Simulation summary

As measured, unstrained Sr2ZnN2 (I4/mmm) has a = 3.857, c = 12.935 Å (diffraction). Calculations on Sr2ZnN2 (I4/mmm) (+2.25% biaxial strain in the (001) plane) with GGA-PBEsol yield a unit-cell edge length a of 3.913 Å, a lattice parameter c of 12.60 Å, a ρ of 4.624 g/cm^3, an average distance from each atom to its closest neighbor of 2.086 Å, a d_min(Sr–first shell) of 2.482 Å and a longest Sr bond length in the first coordination shell of 2.772 Å. In the lab, ZnO (Fm-3m) shows a = 4.275 Å (rocksalt, high-pressure phase, zero-pressure cell, X-ray diffraction) and a density of 6.91 g/cm³ (rock salt). With GGA-PBEsol, we obtain for rock-salt ZnO (Fm-3m) a unit-cell edge length a of 4.266 Å, a ρ of 6.963 g/cm^3, an average distance from each atom to its closest neighbor of 2.133 Å and an average bond length from Zn to its 6 closest atoms of 2.133 Å. Experimentally, HfN (Fm-3m) has a = 4.54 Å (rock-salt) and a density of 13.8 g/cm³. Calculations on rock-salt HfN with GGA-PBEsol yield a unit-cell edge length a of 4.501 Å, a ρ of 14.02 g/cm^3, an average distance from each atom to its closest neighbor of 2.251 Å, a d_min(Hf–first shell) of 2.251 Å and a longest Hf bond length in the first coordination shell of 2.251 Å. In the lab, unstrained BaCu2S2 (I4/mmm) shows a = 3.91 Å. With GGA-PBEsol, we obtain for ThCr2Si2-type BaCu2S2 (+2% biaxial strain in the (001) plane) a unit-cell edge length a of 3.916 Å, a lattice parameter c of 12.20 Å, a ρ of 5.831 g/cm^3, an average distance from each atom to its closest neighbor of 2.550 Å, a d_min(Cu–first shell) of 2.374 Å and a longest Cu bond length in the first coordination shell of 2.374 Å. As measured, TiH2 (Fm-3m) has a = 4.475 Å (cubic, 300 K) and a density of 3.75 g/cm³ (fcc). With r²SCAN, we obtain for cubic TiH2 a unit-cell edge length a of 4.409 Å, a ρ of 3.865 g/cm^3, an average distance from each atom to its closest neighbor of 1.909 Å and a minimum distance from Ti to any other atom of 1.909 Å. As measured, Pt2Al3 (Ni2Al3 type, P-3m1) at ambient pressure has a = 4.207, c = 5.173 Å (powder XRD with LaB6 standard). As measured, Pt2Al3 (phase not stated) at ambient pressure has a density of 9.862 g/cm³ (phase stable below 1794 K, X-ray). Calculations on Pt2Al3 (P-3m1) (at 5 GPa) with GGA-PBEsol yield a unit-cell edge length a of 4.162 Å, a lattice parameter c of 5.141 Å, a ρ of 10.14 g/cm^3, an average distance from each atom to its closest neighbor of 2.489 Å, a d_min(Al–first shell) of 2.474 Å and a longest Al bond length in the first coordination shell of 3.016 Å. When KTcO4 (I41/a) is measured, a = 5.63, c = 12.867 Å (scheelite). With r²SCAN, we obtain for scheelite-type KTcO4 (I4_1/a) a unit-cell edge length a of 5.648 Å, a lattice parameter c of 12.58 Å, a ρ of 3.327 g/cm^3 and an average distance from each atom to its closest neighbor of 1.889 Å. As measured, unstrained PdTe2 (Cd(OH)2 (C6) type, P-3m1) has a density of 8.33 g/cm³ (single crystal, pycnometry). As measured, unstrained PdTe2 (merenskyite, P-3m1) has a = 4.037, c = 5.132 Å. With GGA-PBEsol, we obtain for 1T-PdTe2 (+2.4% biaxial strain in the (0001) plane) a unit-cell edge length a of 4.137 Å, a lattice parameter c of 4.930 Å, a ρ of 8.218 g/cm^3, an average distance from each atom to its closest neighbor of 2.719 Å, a d_min(Te–first shell) of 2.719 Å and a longest Te bond length in the first coordination shell of 2.719 Å. When unstrained LiTiS2 (filled CdI2 type, P-3m1) is measured, a = 3.435, c = 6.18 Å. Calculations on 1T-LiTiS2 (P-3m1) (-0.8% biaxial strain in the (11-20) plane) with GGA-PBEsol yield a unit-cell edge length a of 3.366 Å, a lattice parameter c of 6.106 Å, a ρ of 3.277 g/cm^3, an average distance from each atom to its closest neighbor of 2.452 Å, a d_min(Li–first shell) of 2.510 Å and a longest Li bond length in the first coordination shell of 2.517 Å. In experiments on unstrained SiO2 (amorphous, fused quartz), the density is 2200 kg/m³ (298 K). In experiments on unstrained SiO2 (β-cristobalite, I-42d), a = 5.07, c = 7.17 Å. Calculations on beta-cristobalite SiO2 (I-42d) (+2% uniaxial strain along [001]) with GGA-PBEsol yield a unit-cell edge length a of 4.970 Å, a lattice parameter c of 7.500 Å, a ρ of 2.155 g/cm^3, an average distance from each atom to its closest neighbor of 1.622 Å, a d_min(O–first shell) of 1.622 Å and a longest O bond length in the first coordination shell of 1.622 Å. Measurements on NaInO2 (R-3m) find a = 3.235, c = 16.35 Å (CsCl2I type). With GGA-PBEsol, we obtain for NaInO2 (R-3m) a unit-cell edge length a of 3.239 Å, a lattice parameter c of 16.39 Å, a ρ of 5.680 g/cm^3, an average distance from each atom to its closest neighbor of 2.263 Å, a d_min(In–first shell) of 2.204 Å and a longest In bond length in the first coordination shell of 2.204 Å. Measurements on BeS (F-43m) find a = 4.865 Å (sphalerite, 298 K) and a density of 2.36 g/cm³ (cubic, 298 K). Calculations on zinc-blende BeS with GGA-PBEsol yield a unit-cell edge length a of 4.841 Å, a ρ of 2.405 g/cm^3, an average distance from each atom to its closest neighbor of 2.096 Å and an average bond length from S to its 4 closest atoms of 2.096 Å.